Benchmark for (ClO2)SbF6 (P2/c)

Volume. Calculations give 13.92 Å³/atom with r2SCAN+rVV10. In the lab it is 14.86 Å³/atom (100 K, diffraction).